{"formula": "brownmillerite-type Sr₂Co₂O₅", "sg": "Ima2, No. 46", "xc": "r2SCAN meta-GGA", "volume per atom [Å3/atom]": 13.3, "experimental value": "volume = 13.36 Å³/atom (diffraction)"}
{"formula": "D022 VAl₃", "xc": "DFT (PBEsol)", "magnetic moment [Bohr magnetons per atom]": 0.00}
{"formula": "galena (PbS)", "case": "lattice parameters and atomic positions from r2SCAN+rVV10", "xc": "G0W0 and the Wannier-Mott model, for the lowest exciton, which may be dark or indirect", "remark": "with the binding by the Wannier–Mott model", "calculated optical (excitonic) gap [eV]": 0.91, "experimental value": "band gap = 0.41 eV (cubic, 298 K)"}
{"formula": "rock-salt ThN", "sg": "Fm-3m", "xc": "HSE06 hybrid DFT", "volume per atom [Å3/atom]": 17.1, "experimental value": "volume = 17.01 Å³/atom (diffraction)"}
{"formula": "Cr₃Si", "sg": "Pm3̄n, No. 223", "xc": "r2SCAN meta-GGA", "rigidity modulus μ of the isotropic aggregate [GPa]": 161, "polycrystalline Young's modulus E [GPa]": 354, "ν_iso": 0.100, "C11 [GPa]": 386, "C12 [GPa]": 28.4, "C13 [GPa]": 28.4, "experimental value": "shear modulus = 137 GPa, Young's modulus = 342 GPa (single crystal, Voigt-Reuss mean of ultrasonic elastic constants), Poisson's ratio = 0.286, C11 = 415.5 GPa (single crystal, ultrasonic wave speeds), C12 = 98.7 GPa"}
{"formula": "erlichmanite (OsS₂)", "xc": "optB86b-vdW", "ΔE_f [eV atom⁻¹]": -0.46, "experimental value": "formation enthalpy = -34.9 kcal/mol, or -0.504 eV/atom (298 K)"}
{"formula": "V2GeC", "sg": "P63/mmc", "xc": "PBE+D3", "ΔE_f [eV atom⁻¹]": -0.54}
{"formula": "rock-salt NaBr", "sg": "Fm-3m", "case": "on the r2SCAN+rVV10 structure", "xc": "QSGW", "calculated E_g (direct) [eV]": 8.28, "experimental value": "band gap = 7.4 eV"}